DFT results

Calculations on ZrTaAlC in P$\bar{6}$m2 with DFT-r2SCAN yield a mass per unit volume of 8.266 g/cc, a mean nearest-neighbor separation of 2.400 Å, a length of lattice vector a of 3.179 Å, a lattice parameter c of 14.28 Å and a shortest Al nearest-neighbor distance of 2.865 Å.

Calculations on SnZrPb$_2$O$_7$ in C2 with DFT-HSE06 yield a mass per unit volume of 8.099 g/cc, a mean nearest-neighbor separation of 2.098 Å, a length of lattice vector a of 7.473 Å, a lattice parameter b of 7.506 Å, a lattice parameter c of 5.384 Å and a β (conventional cell) of 91.11 degrees.

Calculations on AgBC4N4 in P-43m (-3% uniaxial strain along [001]) with DFT-r2SCAN yield a mass per unit volume of 1.957 g/cc, a mean nearest-neighbor separation of 1.303 Å, a distance from carbon to the closest atom in its first coordination shell of 1.150 Å, a longest C–X distance (X = first-shell neighbor) of 1.150 Å and an average Poisson strain of 1.422 %. As measured, unstrained AgBC4N4 (cubic, P-43m) has a density of 1.964 g/cm³ (X-ray density).

With DFT-r2SCAN, we obtain for LaAg$_4$ in I4/mmm a mass per unit volume of 8.661 g/cc, a mean nearest-neighbor separation of 2.757 Å, a length of lattice vector a of 6.641 Å, a lattice parameter c of 4.959 Å and a mean Ag-site bond distance (CN = 9) of 3.010 Å.

With DFT-r2SCAN, we obtain for ordered Si$_{0.4}$Ge$_{0.6}$ in Imma a mass per unit volume of 4.211 g/cc, a mean nearest-neighbor separation of 2.397 Å, a length of lattice vector a of 3.943 Å, a lattice parameter b of 3.945 Å, a lattice parameter c of 27.79 Å and a mean Si-site bond distance (CN = 4) of 2.396 Å.

With DFT-r2SCAN, we obtain for Zr2PdAu in Fm-3m a mass per unit volume of 10.46 g/cc, a mean nearest-neighbor separation of 2.926 Å, a length of lattice vector a of 6.757 Å and a mean Zr-site bond distance (CN = 8) of 2.926 Å.

Calculations on Ca$_2$CdC$_3$N$_6$ in C2/m with DFT-r2SCAN yield a mass per unit volume of 3.069 g/cc, a mean nearest-neighbor separation of 1.531 Å, a length of lattice vector a of 6.299 Å, a lattice parameter b of 10.89 Å, a lattice parameter c of 5.358 Å and a β (conventional cell) of 113.0 degrees.

With DFT-r2SCAN, we obtain for Sc$_2$Sb in P4/nmm a mass per unit volume of 5.058 g/cc, a mean nearest-neighbor separation of 2.953 Å, a length of lattice vector a of 4.219 Å, a lattice parameter c of 7.809 Å and a mean Sb-site bond distance (CN = 9) of 3.021 Å. Experimentally, it has a = 4.211, c = 7.814 Å (293 K, diffraction).

Calculations on BeCuAs in R$\bar{3}$m with DFT-r2SCAN yield a mass per unit volume of 5.790 g/cc, a mean nearest-neighbor separation of 2.369 Å, a length of lattice vector a of 3.898 Å, a lattice parameter c of 19.29 Å and a mean As-site bond distance (CN = 8) of 2.404 Å.

Calculations on SrSnP$_2$O$_8$ in C2/m with DFT-r2SCAN yield a mass per unit volume of 4.117 g/cc, a mean nearest-neighbor separation of 1.658 Å, a length of lattice vector a of 8.075 Å, a lattice parameter b of 5.260 Å, a lattice parameter c of 7.538 Å and a β (conventional cell) of 93.50 degrees. In experiments on SrSnP2O8 (C2/c), the density is 4.146 g/cm³ (single crystal, 298 K, X-ray density, single-crystal X-ray diffraction).

With DFT-r2SCAN, we obtain for Zr$_6$CSb in R$\bar{3}$ a mass per unit volume of 6.733 g/cc, a mean nearest-neighbor separation of 2.373 Å, a length of lattice vector a of 8.716 Å, a lattice parameter c of 7.660 Å and an average first-shell bond length around the Zr site of 2.265 Å.

With DFT-r2SCAN, we obtain for ordered GeS$_{0.5}$Se$_{0.5}$ in I4$_1$/amd a mass per unit volume of 5.088 g/cc, a mean nearest-neighbor separation of 2.698 Å, a length of lattice vector a of 5.514 Å, a lattice parameter c of 11.00 Å and a mean Ge-site bond distance (CN = 6) of 2.756 Å.

Calculations on AlIn$_2$Te$_2$S$_2$ in Cm with DFT-r2SCAN yield a mass per unit volume of 5.355 g/cc, a mean nearest-neighbor separation of 2.635 Å, a length of lattice vector a of 13.32 Å, a lattice parameter b of 3.906 Å, a lattice parameter c of 6.921 Å and a β (conventional cell) of 97.18 degrees.

With DFT-r2SCAN, we obtain for InAl$_2$P$_2$Sb in Imm2 a mass per unit volume of 3.955 g/cc, a mean nearest-neighbor separation of 2.452 Å, a length of lattice vector a of 4.092 Å, a lattice parameter b of 12.44 Å, a lattice parameter c of 5.813 Å and a mean Sb-site bond distance (CN = 4) of 2.704 Å.

With DFT-HSE06, we obtain for Rb$_2$AuF in R$\bar{3}$m a mass per unit volume of 5.031 g/cc, a mean nearest-neighbor separation of 3.071 Å, a length of lattice vector a of 4.361 Å, a lattice parameter c of 23.26 Å and a mean F-site bond distance (CN = 6) of 2.948 Å.

Calculations on K$_3$Rh$_3$TeSe$_5$ in Cm with DFT-HSE06 yield a mass per unit volume of 5.559 g/cc, a mean nearest-neighbor separation of 2.695 Å, a length of lattice vector a of 6.711 Å, a lattice parameter b of 11.63 Å, a lattice parameter c of 7.603 Å and a β (conventional cell) of 107.2 degrees.

Calculations on W$_2$Al$_2$S$_7$O in Imm2 with DFT-r2SCAN yield a mass per unit volume of 4.915 g/cc, a mean nearest-neighbor separation of 2.143 Å, a length of lattice vector a of 6.579 Å, a lattice parameter b of 8.348 Å, a lattice parameter c of 8.146 Å and an average distance from O to its 3 nearest neighbors of 2.085 Å.

With DFT-r2SCAN, we obtain for LaNiCu$_2$ in R$\bar{3}$m a mass per unit volume of 7.451 g/cc, a mean nearest-neighbor separation of 2.543 Å, a length of lattice vector a of 4.138 Å, a lattice parameter c of 14.64 Å and a mean La-site bond distance (CN = 14) of 3.209 Å.

With DFT-r2SCAN, we obtain for In$_4$AlN$_4$Sb in R3m a mass per unit volume of 6.209 g/cc, a mean nearest-neighbor separation of 2.145 Å, a length of lattice vector a of 3.380 Å, a lattice parameter c of 53.84 Å and a mean N-site bond distance (CN = 4) of 2.096 Å.

Calculations on RhCu in P4/nmm with DFT-r2SCAN yield a mass per unit volume of 10.88 g/cc, a mean nearest-neighbor separation of 2.555 Å, a length of lattice vector a of 2.687 Å, a lattice parameter c of 7.039 Å and a mean Rh-site bond distance (CN = 13) of 2.706 Å.

Calculations on TaRu in P4/nmm with DFT-r2SCAN yield a mass per unit volume of 14.67 g/cc, a mean nearest-neighbor separation of 2.618 Å, a length of lattice vector a of 3.151 Å, a lattice parameter c of 6.430 Å and a mean Ta-site bond distance (CN = 8) of 2.749 Å. Experiment gives TaRu (L1_0, P4/mmm) a density of 14.83 g/cm³.

Calculations on ZrFeRhGa in F$\bar{4}$3m ((001) biaxial strain, ε = +1.5%) with DFT-r2SCAN yield a mass per unit volume of 8.956 g/cc, a mean nearest-neighbor separation of 2.680 Å, a distance from zirconium to the closest atom in its first coordination shell of 2.680 Å, a longest Zr–X distance (X = first-shell neighbor) of 2.680 Å and an out-of-plane strain normal to (001) of -1.152 %.

Calculations on L12 yttrium trialuminide in Pm$\bar{3}$m with DFT-r2SCAN yield a mass per unit volume of 3.693 g/cc, a mean nearest-neighbor separation of 3.000 Å, a length of lattice vector a of 4.243 Å and a shortest Al nearest-neighbor distance of 3.000 Å. When YAl3 (hexagonal, high-temperature) is measured, the density is 3.6 g/cm³.

Calculations on TaVC$_2$ in Pmmn with DFT-r2SCAN yield a mass per unit volume of 10.49 g/cc, a mean nearest-neighbor separation of 2.121 Å, a length of lattice vector a of 3.065 Å, a lattice parameter b of 4.332 Å, a lattice parameter c of 6.101 Å and a mean V-site bond distance (CN = 6) of 2.141 Å.